[PBE+D3(BJ)] orthorhombic NbW2MoSe8 (Pmm2), -0.75% biaxial strain in the (010) plane: energy relative to the unstrained cell = 1.679 meV/atom, mean in-plane stress, positive in tension = -1.708 GPa
[LDA] cubic Pd3Fe (Pm-3m), on the lattice of Co3Fe: density of states within about 0.2 eV of the Fermi level = 1.080 states/eV per atom, mean Fermi velocity = 3.031 10⁵ m/s, spin polarisation near the Fermi level = -47.97 %, largest spin moment on one atom = 2.764 μB; vs expt.: unstrained Pd3Fe (Cu3Au (L1_2) type, ordered, Pm-3m): ordered moment 3 μB (for Fe, extrapolated to 0 K, neutron diffraction and magnetization)
[LDA] monoclinic CaHfH6 (C2/m): density = 6.288 g/cm³, mean distance to the nearest neighbour = 1.968 Å, lattice constant a = 6.419 Å, lattice constant b = 3.234 Å, lattice constant c = 6.409 Å, β of the conventional cell = 116.9 °
[PBE+U] Mn2AlO3F (Pnma): volume = 13.2 Å³/atom
[PBEsol] TiN: volume = 9.3 Å³/atom; vs expt.: volume 9.49 Å³/atom (diffraction)
[r²SCAN] orthorhombic PtAgCuAl (Pmmm), +0.5% uniaxial strain along [010]: longest distance from Cu to its first shell of neighbours = 2.853 Å, mean transverse strain = -0.225 %
[LDA] Mg2SSe (R3m): shear modulus (Hill average) = 17.08 GPa, Young's modulus (Hill average) = 46.52 GPa, elastic constant C11 = 85.22 GPa, elastic constant C12 = 44.24 GPa, elastic constant C13 = 38.58 GPa
[SevenNet-l3i5 (machine-learned potential)] orthorhombic ordered In0.625Sc0.375N (Cmm2): volume = 15.5 Å³/atom